Compound, Symmetry, Case, Functional, Remark, Result, experiment
Ru, Fm-3m, -, AM05, -, electronic density of states near the Fermi level (within about 0.2 eV) 1.098 states/eV per atom, -
hcp Ag, P6_3/mmc, -1% (0001) biaxial strain, EAM (force field), -, minimum optical phonon frequency ω_min at the Γ point (imaginary modes negative) 64.90 cm-1, -
CeOSe, F-43m, -, LDA, doubtful, static dielectric constant ε_0 155.7, -
InAs, -, +1.5% [111] uniaxial strain, PBE, -, ΔE vs. the undeformed cell 1.634 meV atom⁻¹; uniaxial stress (tension positive) 1.189 GPa, -
CsCl-type MgTm, -, -, r2SCAN, -, volume 28.0 Å^3/atom, volume = 25.47 Å³/atom (diffraction)
Tl2LiFeF6, P-3m1, -, PBEsol, -, maximum spin magnetic moment on a single atom 4.040 μ_B, -
ZnMgGe2O6, Cm, -, r2SCAN, doubtful: it includes the strain energy of another functional's geometry, E_form -2.05 eV per atom, -
cubic ZrBaO3, -, lattice fixed to that of SrZrO3, HSE06@PBE, -, calculated min. direct gap 5.341 eV, "unstrained ZrBaO3 (cubic perovskite, Pm-3m): smallest direct gap = 4.86 eV (UV-visible transmittance)"
Ga5InP4, R3m, -, GFN1-xTB (tight binding), without LO-TO splitting, highest phonon wavenumber at q = 0 (without LO–TO splitting) 334 cm-1, -
SnGeO4, Cmmm, +0.5% (001) biaxial strain, PET-MAD-S 1.6 (machine-learned potential), -, minimum optical phonon frequency ω_min at the Γ point (imaginary modes negative) 138.9 cm-1, -
WMo3Te8, Imm2, -, rev-vdW-DF2, doubtful, electron effective mass m* 0.48 mₑ, -
Ti2Hf2C3N, R-3m, +2% (0001) biaxial strain, PET-OMat-S (machine-learned potential), -, ΔE vs. the undeformed cell 13.90 meV atom⁻¹; mean biaxial stress (tension positive) 9.692 GPa, -